DFT results

PET-MAD-S 1.6+D3(BJ) (machine-learned potential) predicts that rhombohedral PbSiAs2 (space group R3m) (pressurized to 3 GPa) has a mean atomic volume of 26.5 Å3/atom.
PBE+D3(BJ) gives trigonal Mo2S3Se (space group P-3m1) (+3% isotropic strain within the (0001) plane) a mean atomic volume of 18.8 Å3/atom.
PET-OMat-S (machine-learned potential) gives hexagonal Co4C2AsCl (space group P-6m2) a mean atomic volume of 11.1 Å3/atom.
Experiment gives LaAlO3 (Pm-3m) a volume of 11.08 Å³/atom (diffraction). MACE-MPA-0+D3(BJ) (machine-learned potential) predicts that tetragonal LaAlO3 (space group I4/mcm) has a mean atomic volume of 10.9 Å3/atom.
Measurements on BaCO3 (Pnma) find a volume of 15.22 Å³/atom (diffraction). SevenNet-l3i5 (machine-learned potential) gives orthorhombic BaCO3 (space group Pnma) a mean atomic volume of 16.0 Å3/atom.
LDA predicts that trigonal HfSSe (space group P3m1) (+0.75% axial strain in the [1-100] direction) has a mean atomic volume of 22.0 Å3/atom.
GFN1-xTB (tight binding) predicts that GeSi5N8 (space group Pm) (+2% uniaxial strain along [010]) has a mean atomic volume of 11.7 Å3/atom.
PBEsol predicts that rhombohedral PbFe2TiO6 (space group R3) (+0.5% isotropic strain within the (0001) plane) has a mean atomic volume of 11.3 Å3/atom.
PBE+D3(BJ) gives hexagonal WMoS2Te2 (space group P-6m2) (pressurized to 6 GPa) a mean atomic volume of 18.8 Å3/atom.
Measurements on PbTiO3 (P4mm) find a volume of 12.67 Å³/atom (158 K, diffraction). PBEsol predicts that cubic PbTiO3 has a mean atomic volume of 12.1 Å3/atom.
LDA gives orthorhombic Pb2HgSe3 (space group Immm) a mean atomic volume of 25.4 Å3/atom.
PBE+D3(BJ) gives trigonal Ga3AlN4 (space group P3m1) a mean atomic volume of 11.6 Å3/atom.